First-principles data

| compound | space group | case | theory | remark | highest optical phonon frequency at Γ [cm-1] | experiment |
|---|---|---|---|---|---|---|
| MgGeO2 | R-3m | - | PET-OMAD-S (machine-learned potential) | without LO-TO splitting | 507 | - |
| BeCdSSe | P3m1 | biaxially strained by -2.4% in the (0001) plane | GGA-PBEsol | without LO-TO splitting | 519 | - |
| Ru2RhPt | I4/mmm | - | GGA-PBEsol | without LO-TO splitting | 224 | - |
| LiZnGe | P6_3mc | - | MACE-MPA-0 (machine-learned potential) | without LO-TO splitting | 275 | - |
| ZnIn2 | Fm-3m | - | WC | without LO-TO splitting | 137 | - |
| Mg3Sb2 | P-3m1 | at 1 GPa | LDA | without LO-TO splitting | 256 | - |
| zinc-blende AlAs | - | +1.6% strain along the [001] axis, no transverse cell relaxation | GFN1-xTB (tight binding) | without LO-TO splitting | 329 | unstrained AlAs (zinc blende, F-43m): highest zone-centre phonon = 363 cm⁻¹ (Raman) |
| ZnAl2O4 spinel | Fd-3m | +2.4% [001] uniaxial strain | GGA-PBEsol | without LO-TO splitting | 747 | unstrained ZnAl2O4 (Fd-3m): highest zone-centre phonon = 758 cm⁻¹ (single crystal, Raman) |
| CuI | Cmcm | - | GGA-PBEsol | without LO-TO splitting | 149 | CuI (F-43m): highest zone-centre phonon = 133 cm⁻¹ (single crystal, 80 K, Raman) |
| MoW2 | I4/mmm | - | GGA-PBEsol | without LO-TO splitting | 248 | - |
| Sc3BPb | Pm-3m | - | PET-OMAD-S (machine-learned potential) | without LO-TO splitting | 474 | - |
| D022 TiAl3 | I4/mmm | +0.8% [001] uniaxial strain | EAM (force field) | doubtful: it relaxed to a cell whose proportions differ from the given one's by over 8%; without LO-TO splitting | 381 | - |
| LiH | Fm-3m | - | GGA-PBE | without LO-TO splitting | 590 | highest zone-centre phonon = 592.4 cm⁻¹ |
| ordered GaP0.75As0.25 | R3m | - | GGA-PBEsol | without LO-TO splitting | 374 | - |
| SrTl | Pm-3m | - | GGA-PBEsol | without LO-TO splitting | 93 | - |
| monoclinic Ga2S3 | Cc | - | PET-OMAD-S (machine-learned potential) | without LO-TO splitting | 393 | highest zone-centre phonon = 411 cm⁻¹ (powder, infrared spectroscopy) |
| KSnSb | P6_3mc | - | PET-OMAD-S+D3(BJ) (machine-learned potential) | without LO-TO splitting | 180 | - |
| MgAgP | F-43m | - | LDA | without LO-TO splitting | 233 | - |
| AlWMoNi | F-43m | - | r²SCAN | without LO-TO splitting | 316 | - |
| cubic perovskite KTaO3 | - | pressure: 4 GPa | PET-OMAD-S (machine-learned potential) | without LO-TO splitting | 554 | KTaO3 (cubic perovskite, Pm-3m) at ambient pressure: highest zone-centre phonon = 838 cm⁻¹ (232 K, infrared reflectance) |
| zinc-blende ZnO | - | - | GGA-PBEsol | without LO-TO splitting | 385 | ZnO (P63mc): highest zone-centre phonon = 552 cm⁻¹ (the silent B1 mode, at 10 K, by inelastic neutron scattering, on a single crystal) |
| AlB2N2P | P3m1 | -1.5% biaxial strain in the (0001) plane | GGA-PBEsol | without LO-TO splitting | 1041 | - |
| Hf2NbCN2 | P3m1 | - | PET-OMat-S (machine-learned potential) | without LO-TO splitting | 628 | - |
| NiAs-type ScTe | P6_3/mmc | -1.2% [0001] uniaxial strain | GGA-PBEsol | without LO-TO splitting | 229 | - |